DFT results

Q: What does GGA-PBE give for Ga2AlP3 in P63mc?
A: The theoretical smallest direct gap is 1.539 eV.

Q: What does GGA-PBE give for PbGeO2 in Cmc21, no. 36?
A: The theoretical smallest direct gap is 1.751 eV.

Q: What does PBE0@PBE give for MgCdSe2 in R3m (-0.5% biaxial strain in the (10-10) plane)?
A: The theoretical smallest direct gap is 2.740 eV.

Task: estimate the GW (G₀W₀@PBE) result for zinc blende cadmium monosulfide in F-43m, no. 216 (-2% axial strain in the [001] direction).
Answer: theoretical smallest direct gap 1.880 eV
In the lab, unstrained CdS (zincblende, F-43m) shows a band gap of 2.53 eV (300 K, direct).

Q: What does GLLB-SC give for HfPb2GeSi2N8 in Cm, no. 8 (lattice fixed to that of Sn2HfGeSi2N8)?
A: The theoretical smallest direct gap is 1.376 eV.

Q: What does HSE06@PBE give for BaAl2HfO6 in R32?
A: The theoretical smallest direct gap is 5.095 eV.

Task: estimate the HSE result for cubic BaSnO3 in Pm-3m.
Answer: theoretical smallest direct gap 3.037 eV
Experiment gives it a smallest direct gap of 3.57 eV (cubic perovskite, single crystal, 300 K, STEM-EELS).

Task: estimate the HSEsol result for HfSe2 in P-3m1 (at 2 GPa) (remark: doubtful: the step to a band edge, which was taken from another method's bands, may not hold here).
Answer: theoretical smallest direct gap 1.895 eV
When HfSe2 (1T, P-3m1) at ambient pressure is measured, the smallest direct gap is 2.02 eV (reflectivity).